First-principles data

According to HSE12s, the (010) FeTi5N6 surface [C2/m, #12] (8.9 Å film) (remark: not the ground state) has a maximum local spin moment of 3.657 μB.
At the HSE06+D3(BJ) level, ordered WS1.5Te0.5 [P2/m, #10] shows a computed largest eigenvalue gap in the neighborhood of the Fermi level of 1.141 eV and a computed electronic gap between occupied and empty levels of 1.141 eV.
At the GW (G0W0 from r2SCAN) level, the point defect Se_O (site 3 of 3) in Te2O3F2 [P-1, #2] (1 in 12) shows a computed largest eigenvalue gap in the neighborhood of the Fermi level of 4.416 eV and a computed electronic gap between occupied and empty levels of 4.416 eV.
At the MS0 level, the point defect Co_Si⁰ in CoTaSi [Pnma, #62] (24-atom cell) shows an electronic DOS in a window of about ±0.4 eV centered on the Fermi energy of 0.499 states/eV per atom.
At the DFT-PBEsol level, the (100) CoIr8 surface [I4/mmm, #139] (8.0 Å film) shows an electronic DOS in a window of about ±0.2 eV centered on the Fermi energy of 1.229 states/eV per atom, a spin polarization around the Fermi energy of -4.50 % and a maximum local spin moment of 1.083 μB.
According to BEEF-vdW, the point defect Zr_In (site 1 of 2) in In2CdSeTe3 [P1, #1] (1 in 10) (remark: doubtful: the moment doesn't fit the electron count, so bands are partly filled on this k-mesh) has a net μ_spin per cell of 0.749 μB and a maximum local spin moment of 0.380 μB.
At the DFT-r2SCAN level, a neutral Y vacancy (8-fold site) in Y5Ru4Ga [P4/mmm] (40-atom cell) shows an electronic DOS in a window of about ±0.4 eV centered on the Fermi energy of 0.767 states/eV per atom.
According to r2SCAN+D3(BJ), the point defect As_Sn (site 3 of 4) in Sn9La2Mg [P4/mmm, #123] (1 in 18) (remark: doubtful: it includes the strain energy of another functional's geometry) has a substitution energy of -0.07 eV.
Experiment gives undoped MnC2N2S2 (C2/m) a band gap of 4.2 eV (powder, diffuse reflectance). According to DD-RSH-CAM, the point defect N_C⁰ in MnC2N2S2 [P-1, #2] (28-atom cell) has a computed largest eigenvalue gap in the neighborhood of the Fermi level of 2.570 eV, a computed electronic gap between occupied and empty levels of 2.570 eV, a net μ_spin per cell of 1 μB and a maximum local spin moment of 4.626 μB.
According to TM, the point defect Al_Zr⁰ in Al8NiZr2 [P4/mmm, #123] (33-atom cell) has an electronic DOS in a window of about ±0.4 eV centered on the Fermi energy of 0.366 states/eV per atom.
According to PBEsol+D3(BJ), the (11-20) SrSbAsO6 surface [P312, #149] (5.1 Å film) has a computed E_g^dir of 2.796 eV.
According to SevenNet-0 (machine-learned potential), the point defect V_I⁰ (next to 2 Ga and 1 Y) in GaYI4 [C2/m, #12] (36-atom cell, from the pure elements) (remark: doubtful: it includes the strain energy of another functional's geometry) has a formation enthalpy of 1.85 eV.
According to DFT-r2SCAN, the point defect Pd_Pt (next to 1 Al, 7 Pt and 4 Zn) in AlZn2Pt5 [Pbam, #55] (1 in 20) has a substitution energy of -0.05 eV.
According to DFT-PBEsol, the (001) surface of NiAu [P4/nmm] (6.9 Å film) (remark: doubtful) has an E_MCA (positive: easy axis, negative: easy plane) of 0.349 meV atom⁻¹ and a magnetocrystalline anisotropy energy per unit film area (positive for an easy axis) of 2.815 mJ/m².
At the r2SCAN+rVV10 level, Ni5Nb [F-43m, #216] shows an electronic DOS in a window of about ±0.4 eV centered on the Fermi energy of 0.870 states/eV per atom.
According to MS1, the (101) Ir4Ti4Zr5 surface [I4/m, #87] (7.9 Å film) has an electronic DOS in a window of about ±0.2 eV centered on the Fermi energy of 0.996 states/eV per atom.
At the DFT-PBEsol level, Hf3ZrC2Sn2 [P3m1, #156] shows an elastic constant C33 of 265.8 GPa, an elastic constant C44 of 102.6 GPa, a Voigt-Reuss-Hill Poisson ratio ν_VRH of 0.234, an aggregate compressional wave velocity V_P of 5.034 km/s, a transverse sound velocity v_t of the polycrystalline aggregate of 2.967 km/s and a Debye temperature (elastic) of 379.9 K.
At the PET-OMat-S (machine-learned potential) level, the (100) NbTi4N4 surface [I4/m, #87] (10.0 Å film) shows a γ_surf of 2.21 J/m².
At the rev-vdW-DF2 level, the point defect N_i⁰ in In3AgAuPdY3 [P3, #143] (27-atom cell, from the pure elements) (remark: doubtful: it includes the strain energy of another functional's geometry) shows a formation enthalpy of -0.27 eV.
According to DFT-r2SCAN, the (100) surface of RbKCdO2 [I4mm] (8.0 Å film) has an E_vac − E_VBM of 2.94 eV.
According to DFT-r2SCAN, the point defect V_Na⁰ (site 1 of 2) in ScNa2KI6 [R3, #146] (30-atom cell) has a net μ_spin per cell of 1 μB and a maximum local spin moment of 0.170 μB.
At the PET-OMat-S (machine-learned potential) level, the (11-20) Zn6Ir2Mg surface [R-3m, #166] (3.6 Å film) shows a γ_surf of 1.02 J/m².
At the v2-sregTM level, the (010) CsPO2H2 surface [Pnma, #62] (9.9 Å film) shows an E_vac − E_VBM of 5.55 eV.
According to mBEEF, the point defect V_Mg⁰ in Au4ScMg2Sr [R-3m, #166] (32-atom cell) has an electronic DOS in a window of about ±0.4 eV centered on the Fermi energy of 0.526 states/eV per atom.